RbFeSe2 (space group C2/c, No. 15), biaxial ε∥ = +1.6%, (010) plane
functional: mTASK
largest on-site spin moment: 3.797 Bohr magnetons
measured: unstrained RbFeSe2 (C2/c): ordered moment 2.66 μB (for Fe, moment perpendicular to chain)

Li2VI3F (space group Immm, No. 71)
functional: HSEsol
largest on-site spin moment: 2.320 Bohr magnetons

MnC2N2SeS (space group Cm)
functional: HSE06
remark: not the ground state
largest on-site spin moment: 4.249 Bohr magnetons

NaNiO2 (space group P21/c, No. 14)
functional: r2SCAN
largest on-site spin moment: 0.865 Bohr magnetons
measured: NaNiO2 (monoclinic Jahn-Teller distorted layered structure, C2/m): ordered moment 1 μB (powder, for Ni, neutron diffraction)

MnO (space group Cmc21, No. 36)
functional: r2SCAN+rVV10
largest on-site spin moment: 4.057 Bohr magnetons
measured: MnO (phase not stated): ordered moment 4.58 μB (for Mn, type-II antiferromagnetic phase)

CuC2N2Se2 (space group P-1, No. 2)
functional: PBEsol
largest on-site spin moment: 0.399 Bohr magnetons

NaTbO2 (space group I41/amd, No. 141), biaxial ε∥ = +0.5%, (001) plane
functional: LDA (VWN)
largest on-site spin moment: 5.886 Bohr magnetons

CrSiTe3 (space group R-3, No. 148), +1.6% uniaxial deformation along [1-100]
functional: LDA
largest on-site spin moment: 3.526 Bohr magnetons
measured: unstrained CrSiTe3 (layered rhombohedral, R-3): ordered moment 2.86 μB (single crystal, for Cr, 2 K, dc magnetization)

NiY2GeO6 (space group R-3, No. 148)
functional: PBEsol+SOC
largest on-site spin moment: 1.532 Bohr magnetons
magnitude of the largest atomic orbital magnetic moment: 0.141 Bohr magnetons

VTl2F4 (space group I4/mmm), +2.4% biaxial strain in the (001) plane, other dimensions held
functional: r2SCAN
largest on-site spin moment: 2.387 Bohr magnetons
E(ε) − E(0): 7.648 meV/atom
mean biaxial stress (tension positive): 2.872 GPa

NaGdSe2 (space group R-3m, No. 166)
functional: PBEsol+SOC
largest on-site spin moment: 6.731 Bohr magnetons
magnitude of the largest atomic orbital magnetic moment: 0.044 Bohr magnetons

GdCuO2 (space group P63/mmc, No. 194), under 4.5 GPa pressure
functional: EV93
largest on-site spin moment: 6.732 Bohr magnetons

Fe2As2O7 (space group C2/m), on the lattice of Fe2P2O7
functional: PBEsol+U
largest on-site spin moment: 3.796 Bohr magnetons

Ba2V3O9 (space group P21), +1.5% uniaxial strain along [001]
functional: r2SCAN+D3(BJ)-ATM
largest on-site spin moment: 0.769 Bohr magnetons
E(ε) − E(0): 0.885 meV/atom
uniaxial tensile stress (negative in compression): 1.283 GPa

NiFeS2 (space group P-4m2, No. 115)
functional: HSE06
largest on-site spin moment: 3.465 Bohr magnetons

BaIrPdO6 (space group P312)
functional: LAK
largest on-site spin moment: 1.589 Bohr magnetons

CoNbVO6 (space group P1, No. 1)
functional: HSE06
largest on-site spin moment: 2.672 Bohr magnetons

MnS (space group Cmc21, No. 36)
functional: PBEsol+U
largest on-site spin moment: 4.500 Bohr magnetons
measured: MnS (α, Fm-3m): ordered moment 5 μB (for Mn, 4.2 K)

Hf2VS3Se3 (space group P3m1)
functional: HISS
largest on-site spin moment: 1.253 Bohr magnetons

RbCrS2 (space group R3m, No. 160), biaxial ε∥ = -2%, (10-10) plane
functional: PBEsol+SOC
largest on-site spin moment: 2.936 Bohr magnetons
magnitude of the largest atomic orbital magnetic moment: 0.023 Bohr magnetons

Li3UO4 (space group I4/mmm), +3% uniaxial strain along [100], other dimensions held
functional: HISS
largest on-site spin moment: 0.805 Bohr magnetons
E(ε) − E(0): 6.270 meV/atom
uniaxial tensile stress (negative in compression): 6.109 GPa

NdSeF (space group Cmme, No. 67), at the lattice parameters of NdTeF
functional: HSE06
largest on-site spin moment: 2.970 Bohr magnetons

BaVF6 (space group R-3m, No. 166)
functional: optB86b-vdW
largest on-site spin moment: 0.934 Bohr magnetons

MoN2F4 (space group P-1, No. 2)
functional: LDA
largest on-site spin moment: 0.967 Bohr magnetons